{"compound": "Hf3ZrN4", "space_group": "Cmmm", "method": "PBE", "density of states within about 0.2 eV of the Fermi level [states/eV per atom]": 0.309}
{"compound": "GaSb (gallium(III) antimonide)", "space_group": "No. 119", "system": "P = 1.5 GPa", "method": "optB88-vdW", "density of states within about 0.2 eV of the Fermi level [states/eV per atom]": 0.410, "mean Fermi velocity [10⁵ m/s]": 11.47}
{"compound": "Nb2C (niobium hemicarbide)", "space_group": "No. 164", "system": "(0001) plane strained biaxially by +0.5%", "method": "PBE", "density of states within about 0.2 eV of the Fermi level [states/eV per atom]": 0.499, "energy relative to the unstrained cell [meV/atom]": 1.076, "mean in-plane stress, positive in tension [GPa]": 2.276}
{"compound": "D03 Fe3Ga", "space_group": "Fm-3m", "method": "PBEsol", "density of states within about 0.2 eV of the Fermi level [states/eV per atom]": 0.810, "mean Fermi velocity [10⁵ m/s]": 2.593, "spin polarisation near the Fermi level [%]": -40.93, "largest spin moment on one atom [μB]": 2.362, "experiment": "ordered moment 2.5 μB (for Fe)"}
{"compound": "WSnYbO6", "space_group": "No. 99", "system": "P = 9 GPa", "method": "r2SCAN", "remark": "doubtful", "density of states within about 0.2 eV of the Fermi level [states/eV per atom]": 0.654}
{"compound": "MoVTi2N2", "space_group": "No. 44", "system": "uniaxial [010] strain of +1%", "method": "LDA", "density of states within about 0.2 eV of the Fermi level [states/eV per atom]": 0.699, "energy relative to the unstrained cell [meV/atom]": 1.199, "uniaxial stress, positive in tension [GPa]": 3.909}
{"compound": "Sn2HfSTe4Se", "system": "two-dimensional structure", "method": "revPBE", "density of states within about 0.2 eV of the Fermi level [states/eV per atom]": 0.229}
{"compound": "Ga2Li2SSe3", "space_group": "No. 156", "method": "PBE+D3(BJ)", "remark": "doubtful", "density of states within about 0.2 eV of the Fermi level [states/eV per atom]": 0.116}
{"compound": "Pd6GeSi2", "space_group": "No. 174", "system": "P = 9 GPa", "method": "r2SCAN", "density of states within about 0.2 eV of the Fermi level [states/eV per atom]": 0.211}
{"compound": "IrRu", "space_group": "No. 187", "system": "(0001) plane strained biaxially by -1%", "method": "PBE", "density of states within about 0.2 eV of the Fermi level [states/eV per atom]": 0.912, "mean Fermi velocity [10⁵ m/s]": 5.502, "energy relative to the unstrained cell [meV/atom]": 6.523, "mean in-plane stress, positive in tension [GPa]": -7.568}
{"compound": "NiCoSi2", "space_group": "No. 4", "system": "uniaxial [001] strain of +1%", "method": "PBE", "density of states within about 0.2 eV of the Fermi level [states/eV per atom]": 0.415, "energy relative to the unstrained cell [meV/atom]": 0.626, "uniaxial stress, positive in tension [GPa]": 1.957}
{"compound": "Ru3Ir", "space_group": "Pmm2", "method": "LAK", "density of states within about 0.2 eV of the Fermi level [states/eV per atom]": 0.781, "mean Fermi velocity [10⁵ m/s]": 6.043}
{"compound": "ordered NbS1.5Te0.5", "system": "two-dimensional structure", "method": "WC", "density of states within about 0.2 eV of the Fermi level [states/eV per atom]": 0.828}
{"compound": "ZrHfCN", "space_group": "No. 11", "system": "[100]–[010] shear strain: +2.25%", "method": "PBE", "density of states within about 0.2 eV of the Fermi level [states/eV per atom]": 0.253}
{"compound": "Cu2Sc", "space_group": "No. 139", "method": "r2SCAN", "density of states within about 0.2 eV of the Fermi level [states/eV per atom]": 0.346, "mean Fermi velocity [10⁵ m/s]": 5.420}
{"compound": "δ′-niobium(III) nitride", "system": "starting from the P63/mmc structure", "method": "PBE", "density of states within about 0.2 eV of the Fermi level [states/eV per atom]": 0.203, "mean Fermi velocity [10⁵ m/s]": 4.499}